{"formula": "Mg6SbPAs2", "sg": "Fmm2", "xc": "GGA-PBEsol", "Hill shear modulus [GPa]": 25.73, "VRH-averaged elastic modulus E [GPa]": 65.12, "maximum zone-centre vibrational frequency of the computational cell [cm⁻¹]": 348.1, "enthalpy of mixing ΔH_mix from the Pm end members Mg3PAs and Mg3SbAs [meV atom⁻¹]": -4.175, "νH": 0.265, "longitudinal sound velocity vl (polycrystalline) [km s⁻¹]": 5.127}
{"formula": "(100) Co3Ni2Si10 surface", "sg": "C2/m", "case": "10.9-Å-thick slab", "xc": "r²SCAN", "surface energy per unit area [J/m2]": 2.1}
{"formula": "Sc5InN6", "sg": "C2/m", "case": "neutral N self-interstitial, 24-atom supercell, referenced to the pure elements", "xc": "GGA-PBE", "defect formation enthalpy ΔHf [eV]": 3.8}
{"formula": "FeCoB2", "sg": "Amm2", "xc": "GGA-PBE", "ΔEf [eV/atom]": -0.4}
{"formula": "(11-20) Pb4SnS2Se3 surface", "sg": "R-3m", "case": "6.5-Å-thick slab", "xc": "revTPSS", "remark": "doubtful: it includes the strain energy of another functional's geometry", "surface energy per unit area [J/m2]": 0.5}
{"formula": "(100) CdZn2S2Se surface", "sg": "Imm2", "case": "5.9-Å-thick slab", "xc": "HSE06@PBE", "calculated direct band gap [eV]": 2.916}
{"formula": "Sn2SiGe3", "sg": "P3m1", "xc": "MACE-MPA-0 (machine-learned potential)", "lowest optical phonon frequency at Γ (imaginary shown as negative) [cm⁻¹]": 42.86}
{"formula": "(110) Ga3AsN2 surface", "sg": "Cmc2_1", "case": "10.3-Å-thick slab", "xc": "GGA-PBEsol", "surface energy per unit area [J/m2]": 0.9}
{"formula": "(11-20) WSiC2 surface", "sg": "P3m1", "case": "7.7-Å-thick slab", "xc": "GGA-PBEsol", "remark": "doubtful: the gap is so narrow that the bands may be crossed or inverted", "calculated direct band gap [eV]": 0.230}
{"formula": "CdHgSeTe", "sg": "R3m", "xc": "Stillinger-Weber (force field)", "V/N [Å3/atom]": 31}
{"formula": "LiH", "sg": "Fm-3m", "case": "(110) surface, 7.0 Å film", "xc": "GGA-PBEsol", "surface energy per unit area [J/m2]": 0.8}
{"formula": "GeSi4C5", "sg": "P3m1", "case": "Al substituting for Si (site 2 of 4), 1 in 16", "xc": "PET-MAD-S 1.6 (machine-learned potential)", "substitution energy [eV]": 1.1}
{"formula": "LiGe", "sg": "I41/amd", "expt.": "LiGe (I41/a): volume = 17.23 Å³/atom (293 K, diffraction)", "xc": "PET-OMat-S (machine-learned potential)", "V/N [Å3/atom]": 16}
{"formula": "ZrNbO4", "sg": "P-4m2", "xc": "GGA-PBE", "remark": "doubtful", "density of states within about 0.4 eV of the Fermi energy [states/eV per atom]": 0.506}
{"formula": "NbVP2", "sg": "Imm2", "xc": "GGA-PBE", "remark": "without LO-TO splitting", "top zone-centre optical mode [cm⁻¹]": 389}
{"formula": "Ni2AuAg", "sg": "C2/m", "xc": "EAM (force field)", "incompressibility [GPa]": 137}
{"formula": "cristobalite-type BAsO4", "sg": "I-4", "case": "Ge substituting for As, 1 in 5", "xc": "GGA-PBEsol", "cell parameter a [angstrom]": 4.523, "lattice parameter c [angstrom]": 6.884, "relative change in mean atomic volume [%]": 1.099}
{"formula": "zinc-blende HgSe", "sg": "F-43m", "case": "(110) surface, 11.1 Å film", "xc": "RPBE", "EA [eV]": 4.8}
{"formula": "PdNiGe2", "sg": "P21/m", "case": "(010) surface, 3.5 Å film", "xc": "GGA-PBEsol", "nearest-neighbor distance averaged over all atoms [angstrom]": 2.399, "film thickness measured between the outermost atomic centers [angstrom]": 2.675, "closest atom–atom distance [angstrom]": 2.361}
{"formula": "VCrO2Br2", "case": "2D form", "xc": "GGA-PBE", "remark": "doubtful", "WF [eV]": 5.2}
{"formula": "ScInGa2O6", "sg": "R3", "case": "neutral O self-interstitial, 40-atom supercell, referenced to the pure elements", "xc": "GGA-PBEsol", "defect formation enthalpy ΔHf [eV]": 1.9}
{"formula": "MnHfO3", "sg": "R3c", "case": "neutral Mn vacancy, 40-atom cell", "xc": "LDA", "avg. 1NN radial relaxation around the defect (+ outward, − inward) [angstrom]": 0.171, "maximum change in position of a host atom [angstrom]": 0.247}
{"formula": "Si4CGe3", "sg": "Cm", "case": "(010) surface, 3.7 Å film", "xc": "PET-MAD-S 1.6 (machine-learned potential)", "surface energy per unit area [J/m2]": 0.9}
{"formula": "MoGeSi", "sg": "Fdd2", "xc": "LDA", "remark": "doubtful: it includes the strain energy of another functional's geometry", "ΔEf [eV/atom]": -0.3}
{"formula": "hafnium(IV) silicate (HfSiO4)", "sg": "Pmmm", "xc": "LAK", "conduction-band effective mass [m₀]": 0.55}
{"formula": "CrFeB2", "sg": "Pmc21", "case": "(010) surface, 4.1 Å film", "xc": "GGA-PBEsol", "remark": "doubtful", "net magnetic moment μ [Bohr magnetons per atom]": 0.3}
{"formula": "BaSrZr2O6", "sg": "P4/mmm", "xc": "GGA-PBE", "mass density [g/cm³]": 5.642, "nearest-neighbor distance averaged over all atoms [angstrom]": 2.272, "mean interatomic distance between barium and its 12 nearest neighbouring atoms [angstrom]": 2.980, "mean interatomic distance between strontium and its 12 nearest neighbouring atoms [angstrom]": 2.959}
{"formula": "ordered KCl0.6Br0.4", "sg": "C2/m", "xc": "r²SCAN", "closest atom–atom distance [angstrom]": 3.150}
{"formula": "ordered In0.75Al0.25N", "sg": "Pmc2_1", "xc": "GGA-PBE", "V/N [Å3/atom]": 14}
{"formula": "CaRuO3", "sg": "Pnma", "case": "(100) surface, 5.5 Å film", "xc": "GGA-PBE", "remark": "doubtful: it includes the strain energy of another functional's geometry", "surface energy per unit area [J/m2]": 1.2}
{"formula": "Al2In6Sb7As", "sg": "Cm", "xc": "GGA-PBEsol", "mass density [g/cm³]": 5.364, "nearest-neighbor distance averaged over all atoms [angstrom]": 2.683, "cell parameter a [angstrom]": 12.72, "b lattice parameter [angstrom]": 9.019, "lattice parameter c [angstrom]": 11.02, "conventional-cell β [deg]": 125.1}
{"formula": "aluminium arsenide (AlAs)", "case": "(110) facet, 8.1-Å-thick slab", "xc": "GGA-PBE", "surface energy per unit area [J/m2]": 0.7}